First-principles data

## Y4CS3 (space group I4/mmm)
N12 results
volume: 19.2 A^3/atom

## Lu₄Te₃SeS₃ (space group C2, no. 5)
PET-OMAD-S+D3(BJ) (machine-learned potential) results
volume: 24.5 A^3/atom

## scheelite-type BaWO4 (space group I41/a), at 4.5 GPa
optPBE-vdW results
volume: 16.2 A^3/atom

## LiNbPtZn (space group F4̄3m, no. 216)
PET-OMat-S (machine-learned potential) results
volume: 14.9 A^3/atom

## Al (space group Fm-3m), -3.6% uniaxial strain along [111]
MEAM (force field) results
volume: 16.4 A^3/atom
lab value: unstrained Al (Fm-3m): volume 16.41 Å³/atom (diffraction)

## NaLaHgBr6 (space group P312), at 1 GPa
GGA-PBEsol results
volume: 31.3 A^3/atom

## CuAlO2 (space group I-42d)
HISS results
volume: 10.9 A^3/atom
lab value: CuAlO2 (R-3m): volume 10.04 Å³/atom (diffraction)

## FePb2 (space group Fmmm)
HSE results
volume: 23.7 A^3/atom

## Cs₂TlVSe₄ (space group I4̄2m, no. 121), P = 1 GPa
MACE-MPA-0 (machine-learned potential) results
volume: 34.6 A^3/atom

## Cs₂OsO₂F₄ (space group C2/m, no. 12), uniaxially strained by +1.2% along [001]
SevenNet-l3i5 (machine-learned potential) results
volume: 20.2 A^3/atom

## MnP-type PdGe
HSE results
volume: 16.0 A^3/atom
lab value: volume 15.75 Å³/atom (diffraction)

## LaGaSe2 (space group P21)
AM05 results
volume: 24.5 A^3/atom

## Hf₃N₄ (space group R3̄m, no. 166)
LDA results
volume: 11.6 A^3/atom
lab value: Hf3N4 (I-43d): volume 10.75 Å³/atom (diffraction)

## LiAuH₂ (space group R3̄m, no. 166)
HSE results
volume: 10.8 A^3/atom

## Pt₄GaSn (space group P4/mmm, no. 123)
MACE-MPA-0 (machine-learned potential) results
volume: 18.3 A^3/atom

## Ti2RhPtGa2 (space group P-6m2)
rVV10 results
volume: 15.5 A^3/atom